crystal & space group & method & remark & heat of formation [eV/atom] & measured \\
\hline
tetragonal Pd₂Zr₂Ca & I4/mmm, #139 & r²SCAN+SOC & - & -0.43 & - \\
cubic IrGe & P2₁3, #198 & HSE & - & -0.29 & IrGe (Pnma): formation enthalpy = -66.21 kJ/mol (direct synthesis calorimetry) \\
InAuAs2 & P2/m & BEEF-vdW & - & -0.03 & - \\
La3Al & I4/mmm & HSE & doubtful: it includes the strain energy of another functional's geometry & -0.17 & - \\
tetragonal GaCs₄Br₅ & I4, #79 & PET-OMat-S (machine-learned potential) & - & -1.65 & - \\
monoclinic TlNa₂CsCl₄ & P2/m, #10 & PET-OMat-S (machine-learned potential) & - & -1.76 & - \\
tetragonal RuB (ruthenium monoboride) & I4₁md, #109 & RPA@r²SCAN & - & -0.22 & - \\
BaPt3Ge2 & P6/mmm & GGA-PBEsol & - & -0.65 & - \\
trigonal SnTiS₂Te₂ & P3m1, #156 & HSE06+D3(BJ) & - & -0.71 & - \\
cubic PdHfGe & F4̄3m, #216 & SevenNet-0+D3(BJ) (machine-learned potential) & - & -0.72 & - \\
tetragonal In₄Pd₃Ir & P4/mmm, #123 & r²SCAN-L & doubtful: it includes the strain energy of another functional's geometry & -0.41 & - \\
AlHfNbO6 & P-31c & SevenNet-0 (machine-learned potential) & - & -2.86 & - \\
rhombohedral SnLiF₃ & R3m, #160 & DFT-LDA & - & -2.70 & - \\
tetragonal Na₂Rb₂SeTe & P4mm, #99 & r²SCAN & - & -1.25 & - \\
orthorhombic GaPdYLa & Amm2, #38 & HSE & - & -0.81 & - \\
triclinic GaAlZn₂Ag₂Se₆ & P1, #1 & HSE & - & -0.72 & - \\